Measurements on PtSn2 (Fm-3m) find a volume of 22.25 Å³/atom (diffraction). fluorite-type PtSn₂ was studied in MACE-MPA-0 (machine-learned potential), where its average volume per atom equals 23.5 Å3/atom. Within MACE-MPA-0 (machine-learned potential), YSc₂GaN₄ (No. 139) is found to have an average volume per atom of 11.9 Å3/atom. 1T-hafnium(IV) sulfide (No. 164) was studied in DFT (LDA), where its average volume per atom equals 20.7 Å3/atom. InGaAs₂ (No. 156) was studied in PET-MAD-S 1.6 (machine-learned potential), where its average volume per atom equals 25.7 Å3/atom. As measured, HfSiO4 (I41/amd) has a volume of 10.73 Å³/atom (diffraction). hafnium(IV) silicate (No. 186) was studied in DFT-PBE, where its average volume per atom equals 23.3 Å3/atom. Within rev-vdW-DF2, VMo₃S₈ (No. 187) is found to have an average volume per atom of 17.7 Å3/atom. Within PBE+U, RbNa₃Mn₂F₁₂ (No. 115) is found to have an average volume per atom of 14.7 Å3/atom. Within PBE+U, SrCr₂F₁₀ (No. 5) is found to have an average volume per atom of 17.1 Å3/atom. ZrTiN₂O (No. 9) (-1% biaxial strain in the (001) plane) was studied in DFT-PBE, where its average volume per atom equals 11.7 Å3/atom. Within MACE-MPA-0 (machine-learned potential), PbSn (No. 221) is found to have an average volume per atom of 29.6 Å3/atom. Within DFT-r2SCAN, Ba₃Si₆N₂O₁₂ (No. 147) (+2% uniaxial strain along [1-100]) is found to have an average volume per atom of 13.9 Å3/atom. Within PBE+SOC, Hf₃TiO₈ (No. 121) is found to have an average volume per atom of 11.2 Å3/atom. GaAlAsSb (R3m) (at 1 GPa) was studied in PET-OMat-S (machine-learned potential), where its average volume per atom equals 26.2 Å3/atom. Within DFT-PBEsol, Zn₂CdPb (No. 216) is found to have an average volume per atom of 20.9 Å3/atom. GST-124 (No. 160) (+1.5% biaxial strain in the (0001) plane) was studied in rev-vdW-DF2, where its average volume per atom equals 31.6 Å3/atom. SnGeSb4Te8 (Cm) (+1.2% biaxial strain in the (001) plane) was studied in DFT-PBEsol, where its average volume per atom equals 32.7 Å3/atom. Within PET-OMat-S (machine-learned potential), RhCo₆Ni (No. 6) is found to have an average volume per atom of 11.3 Å3/atom. NaCuV2O6 (C2/c) was studied in PBE+U, where its average volume per atom equals 14.6 Å3/atom. K₄SbTaO₆ (No. 143) (-3% uniaxial strain along [0001]) was studied in DFT-PBE, where its average volume per atom equals 17.3 Å3/atom. Within PET-OMat-S (machine-learned potential), In₃P₂As (No. 119) (+1.6% biaxial strain in the (100) plane) is found to have an average volume per atom of 28.1 Å3/atom. Within PET-OMat-S (machine-learned potential), YLaCo₂Si₂ (No. 99) (at 4 GPa) is found to have an average volume per atom of 17.7 Å3/atom. Li4Fe3NiO8 (R-3m) (-2.4% biaxial strain in the (0001) plane) was studied in DFT-PBEsol, where its average volume per atom equals 7.8 Å3/atom. Sr₂SeSO₂ (No. 160) was studied in SevenNet-l3i5 (machine-learned potential), where its average volume per atom equals 24.2 Å3/atom. SnWS₂Se₂ (No. 156) was studied in PBE+D3(BJ), where its average volume per atom equals 20.9 Å3/atom. Ta₂VC₃ (No. 174) was studied in DFT-PBEsol, where its average volume per atom equals 11.0 Å3/atom. Within DFT-PBEsol, Mn₆SiSnC₂ (No. 123) is found to have an average volume per atom of 10.8 Å3/atom. HfZrTa₂Se₈ (No. 10) was studied in rev-vdW-DF2, where its average volume per atom equals 23.3 Å3/atom. Fe₂SSe (No. 187) (at 6 GPa) was studied in PET-OMAD-S (machine-learned potential), where its average volume per atom equals 12.3 Å3/atom. Pt₂CoNiSi₄ (No. 6) (at 12 GPa) was studied in DFT-PBE, where its average volume per atom equals 12.9 Å3/atom. Within DFT-PBEsol, Fe5Co3Pt2 (P4/mmm) (-3% biaxial strain in the (001) plane) is found to have an average volume per atom of 11.7 Å3/atom. Within rigid-ion Morse (force field), ScAl₃O₆ (No. 146) (-0.5% biaxial strain in the (0001) plane) is found to have an average volume per atom of 9.2 Å3/atom. AuBiNb₂O₆ (No. 25) was studied in DFT-PBEsol, where its average volume per atom equals 13.0 Å3/atom.